First-principles data

Crystal, Space group, System, Functional, Remark, Result, experiment
Sr2LaInTe4, P2/m, -, hybrid DFT (HSE06), -, computed maximum bandgap in the neighbourhood of the Fermi energy 0.506 eV; computed HOMO-LUMO energy gap ΔEHL 0.506 eV, -
(100)-oriented Pd8AgZn2 surface, C2/m, 19.6 Å thick layer, r²SCAN+SOC, -, workfunction 4.71 eV, -
(110)-oriented V3Mo2Rh surface, P4/mmm, 4.3 Å thick layer, DFT (r2SCAN), -, mean density of states in a window of roughly ±0.2 eV centred on EF 1.242 states/eV per atom, -
MgCo6GaC2, Fm-3m, "neutral carbon vacancy, 40-atom supercell, referenced to the pure elements", hybrid DFT (HSE06), doubtful: it includes the strain energy of another functional's geometry, formation enthalpy -0.98 eV, -
MnPtCo2Ni4B8, Cm, -, MACE-MPA-0 (machine-learned potential), -, G_VRH 87.53 GPa; isotropic Young's modulus in the Voigt–Reuss–Hill (VRH) scheme 234.4 GPa; maximum zone-centre phonon frequency ω_max of the modelled cell 770.3 cm^-1; Poisson's ratio from the Hill-averaged bulk and shear moduli 0.339; longitudinal acoustic velocity (polycrystalline average) 6.457 km/s; aggregate shear-wave velocity VS 3.188 km/s, -
Hf4SnS3Se7, P3m1, "Nb substituting for Hf (site 2 of 4), 1 in 12", HSE06+D3(BJ), -, computed HOMO-LUMO energy gap ΔEHL 0.308 eV; net magnetic moment of the simulation cell (spin only) 1 μ_B; largest local magnetic moment (spin contribution) 0.717 μ_B, -
Rb2IrClBr5, I4mm, -, DFT (LDA), -, computed bandgap 0.00 eV, -
AlB2-type YB2, P6/mmm, "aluminum-on-boron substitution, 1/16 substitution", DFT (r2SCAN), -, ΔE_sub 1.74 eV, -
Ti12Al4C7P, P-6m2, far pair, hybrid DFT (HSE06), -, mean density of states in a window of roughly ±0.4 eV centred on EF 0.238 states/eV per atom, -
Ga3Bi, P4mm, "antimony-on-bismuth substitution, 1/8 substitution", hybrid DFT (HSE06), -, mean density of states in a window of roughly ±0.4 eV centred on EF 0.403 states/eV per atom, -
(110)-oriented Fe5Co3Pt2 surface, P4/mmm, 7.7 Å thick layer, DFT (r2SCAN), -, surface energy per unit area 2.41 J m⁻², -
NiRhF6, R-3, -, DFT (PBEsol), -, mean atomic volume 11.7 Å³/atom, -
Ac2SiBr2, P-3m1, "sheet, 2 layers", r²SCAN+D3(BJ), -, mean distance to the closest neighbouring atom 3.192 Å; thickness between the outermost atoms 16.98 Å; average layer spacing d_avg 9.889 Å, -
Ba3FeSn2O9, P-3m1, -, DFT (r2SCAN), -, cell parameter a 5.755 Å; length of lattice vector c 7.061 Å, -
AgCu2Al2In2, Amm2, -, DFT (r2SCAN), -, mean atomic volume 17.3 Å³/atom, -
Cu6Al, R-3m, "(11-20) surface, 5.2 Å film", HISS, doubtful: it includes the strain energy of another functional's geometry, surface energy per unit area 1.43 J m⁻², -
AgGaS2, P3m1, -, optB86b-vdW, -, mean atomic volume 18.8 Å³/atom, AgGaS2 (I-42d): volume = 21.15 Å³/atom (diffraction)
Sr2InGa3S8, P222, -, DD-r²SCANH, -, computed bandgap 4.37 eV, -
VMn5Ga4, P4/mmm, "(110) surface, 4.0 Å film", DFT (r2SCAN), doubtful, mean density of states in a window of roughly ±0.2 eV centred on EF 0.606 states/eV per atom; degree of spin polarisation around EF -29.80 %; largest local magnetic moment (spin contribution) 3.913 μ_B, -
MgTaRuCo, F-43m, "rhodium-on-cobalt substitution, 1/8 substitution", HISS, -, mean density of states in a window of roughly ±0.4 eV centred on EF 0.063 states/eV per atom, -
Sr4Zn3F14, P-62m, -, DFT (r2SCAN), -, cell parameter a 6.773 Å; length of lattice vector c 7.122 Å; crystal density 4.769 g/cm³; mean distance to the closest neighbouring atom 2.150 Å; mean nearest-neighbour (NN) distance of strontium for a coordination number of 9 2.574 Å, -
Co4Pt, I4/m, -, MEAM (force field), -, second-order elastic constant C44 86.08 GPa; Poisson's ratio from the Hill-averaged bulk and shear moduli 0.348; longitudinal acoustic velocity (polycrystalline average) 5.032 km/s; aggregate shear-wave velocity VS 2.432 km/s; Debye temperature derived from elastic moduli 353.2 K, -
WTe2, P-6m2, "two-dimensional crystal, 2 monolayers", r²SCAN+rVV10, -, cleaving energy 0.37 J m⁻², -
Cr2Se2ClI, Pmm2, "two-dimensional crystal, 1-layer slab", revTPSS, doubtful, electron affinity (EA) 5.83 eV, -
In5AlAs6, P3m1, "neutral arsenic-on-indium antisite (site 5 of 5), 36-atom supercell, referenced to the pure elements", DFT (LDA), doubtful: it includes the strain energy of another functional's geometry, formation enthalpy 1.65 eV, -
AgIn4, I4/m, "(001) surface, 4.9 Å film", DFT (r2SCAN), doubtful, mean density of states in a window of roughly ±0.2 eV centred on EF 0.643 states/eV per atom, -
MnIr3, I4/mmm, "iron-on-manganese substitution, 1/8 substitution", DFT (PBEsol), -, ΔE_sub 0.41 eV, -
Nb8As3P5, Cmm2, "neutral As vacancy (site 1 of 2), 32-atom cell, from the pure elements", hybrid DFT (HSE06), doubtful: it includes the strain energy of another functional's geometry, formation enthalpy 4.19 eV, -
Mg4Pd3, R-3, "neutral palladium-on-magnesium antisite (next to 7 Mg and 7 Pd), Mg-rich environment, 28 atoms per supercell", PET-MAD-S 1.6 (machine-learned potential), -, formation enthalpy 1.78 eV, -
Ag2HgSiSe3Te, Cm, -, mBEEF, doubtful: it includes the strain energy of another functional's geometry, formation enthalpy -0.25 eV atom⁻¹, -
ordered GaP0.5As0.5, -, "(010) surface slab, ~14 Å thick ({11-20} of the parent hexagonal lattice), outermost As replaced by Sb", HISS, -, electron affinity (EA) 4.06 eV, -
(311)-oriented fcc Pt surface, -, 7.1 Å thick layer, DFT (LDA), -, workfunction 6.02 eV, "Pt (fcc, Fm-3m): work function = 5.6 eV"